At the PBE level, the AsOYZn(100) surface in No. 129 (5.9 Å thick) shows an E$_{vac}$ − E$_{CBM}$ of 3.15 eV.

According to PBEsol+D3(BJ), the As$_2$Ga$_3$Sb(010) surface in No. 44 (18.5 Å thick) has an E$_{vac}$ − E$_{CBM}$ of 3.95 eV.

At the RPBE level, the AgAlO$_2$(010) surface in No. 33 (3.4 Å thick) shows an E$_{vac}$ − E$_{CBM}$ of 4.34 eV.

At the PBEsol level, the (010) surface of diaspore (HAlO2) in Pnma (5.7 Å film) shows an E$_{vac}$ − E$_{CBM}$ of 2.83 eV.

At the LDA level, an isolated sheet of monoclinic InSe in No. 12 (3 ML) shows an E$_{vac}$ − E$_{CBM}$ of 4.43 eV. As measured, InSe (layered, R3m) has an electron affinity of 4.45 eV (few layers).

At the rSCAN level, an isolated sheet of Al$_3$BN$_4$ shows an E$_{vac}$ − E$_{CBM}$ of 2.16 eV.

According to r2SCAN+rVV10, an isolated sheet of S$_2$Se$_4$Sn$_3$ in No. 8 (2 ML) (remark: doubtful) has an E$_{vac}$ − E$_{CBM}$ of 5.19 eV.

According to r2SCAN+D3(BJ), the AsCdClMg(11$\bar{2}$0) surface in No. 156 (8.8 Å thick) (remark: doubtful: the cells may differ in a second way, such as a distortion that only some of them made, so their differences needn't come from the stated change) has an E$_{vac}$ − E$_{CBM}$ of 4.83 eV.

According to PBE+D3(BJ), an isolated sheet of GaSe$_3$Y in No. 156 (1L) (remark: doubtful) has an E$_{vac}$ − E$_{CBM}$ of 6.45 eV.

According to PBEsol, the w-InN(11$\bar{2}$0) surface (10.7 Å thick) has an E$_{vac}$ − E$_{CBM}$ of 5.07 eV. Experimentally, InN (P63mc) has an electron affinity of 5.8 eV.

At the PBEsol level, the AsIn$_3$P$_2$(11$\bar{2}$0) surface in No. 156 (4.2 Å thick) shows an E$_{vac}$ − E$_{CBM}$ of 3.52 eV.

At the HSE06 level, the Bi$_2$Se$_3$(100) surface in No. 62 (11.6 Å thick) shows an E$_{vac}$ − E$_{CBM}$ of 4.08 eV.

At the PBE level, the In$_2$PSb(11$\bar{2}$0) surface in No. 160 (6.7 Å thick) shows an E$_{vac}$ − E$_{CBM}$ of 4.40 eV.

At the LAK level, the c-BN(110) surface (5.1 Å thick) shows an E$_{vac}$ − E$_{CBM}$ of 3.35 eV. In experiments on BN (cubic, F-43m), the electron affinity is -0.3 eV.

According to PBEsol+D3(BJ), a (001) film of MgZnO2 (about 9 Å thick ({100} on the underlying cubic axes)) has an E$_{vac}$ − E$_{CBM}$ of 3.40 eV.

At the HSE06@PBE level, the GeSi$_3$(11$\bar{2}$0) surface in No. 160 (slab thickness 5.9 Å, H-passivated) shows an E$_{vac}$ − E$_{CBM}$ of 3.05 eV.

According to AM05, the Al$_3$GaN$_4$(010) surface in No. 8 (7.9 Å thick) has an E$_{vac}$ − E$_{CBM}$ of 3.16 eV.

According to r2SCAN, the rock salt MgS(001) surface (12.9 Å thick) has an E$_{vac}$ − E$_{CBM}$ of 2.33 eV.

At the PBE0@PBE level, the (001) surface of low cristobalite (O$_2$Si) (8.9 Å thick) shows an E$_{vac}$ − E$_{CBM}$ of 3.40 eV. Experiment gives O2Si (amorphous) an electron affinity of 0.9 eV (298 K).

At the PBE level, the Al$_4$O$_8$Si(001) surface in No. 12 (14.8 Å thick) shows an E$_{vac}$ − E$_{CBM}$ of 3.97 eV.

At the r2SCAN+rVV10 level, an isolated sheet of AsGaP$_2$Sb$_2$ in No. 8 (1L) (remark: doubtful) shows an E$_{vac}$ − E$_{CBM}$ of 3.73 eV.

At the PBE+D3(BJ) level, the (001) surface of ordoñezite (O$_6$Sb$_2$Zn) (14.0 Å thick) shows an E$_{vac}$ − E$_{CBM}$ of 6.22 eV.

According to PBEsol+D3, the (10-10) surface of wurtzite MgTe in P63mc (11.9 Å film) has an E$_{vac}$ − E$_{CBM}$ of 3.40 eV.

At the r2SCAN+rVV10 level, the BaTe$_3$(100) surface in No. 113 (15.8 Å thick) shows an E$_{vac}$ − E$_{CBM}$ of 4.09 eV.

At the r2SCAN+D3(BJ) level, an isolated sheet of BiSbSeTe$_2$ in No. 10 (2 ML) shows an E$_{vac}$ − E$_{CBM}$ of 4.43 eV.

According to HSE06@PBE, an isolated sheet of 3R-GaSe (1L) has an E$_{vac}$ − E$_{CBM}$ of 3.34 eV. As measured, GaSe (phase not stated) has an electron affinity of 3.35 eV.

At the PBE level, the Al$_4$AsP$_3$(11$\bar{2}$0) surface in No. 160 (5.9 Å thick) shows an E$_{vac}$ − E$_{CBM}$ of 5.11 eV.

At the PBEsol+D3 level, the CuPt-ordered AsGa$_2$P(11$\bar{2}$0) surface (5.9 Å thick) shows an E$_{vac}$ − E$_{CBM}$ of 4.97 eV.

According to PBEsol, the ilmenite KO$_3$Sb(11$\bar{2}$0) surface (11.0 Å thick) has an E$_{vac}$ − E$_{CBM}$ of 3.85 eV.

According to HSE06@PBE, a (111) slab of CaF$_2$ (≈13 Å thick, F → Br substitution at the outermost F sites) has an E$_{vac}$ − E$_{CBM}$ of 2.93 eV.

At the LDA level, an isolated sheet of Br$_2$I$_2$InLi in No. 10 (1L) shows an E$_{vac}$ − E$_{CBM}$ of 5.05 eV.

According to PBEsol, the hexagonal CdTe(10$\bar{1}$0) surface in No. 186 (11.8 Å thick) has an E$_{vac}$ − E$_{CBM}$ of 3.79 eV. When CdTe (F-43m) is measured, the electron affinity is 4.5 eV (300 K).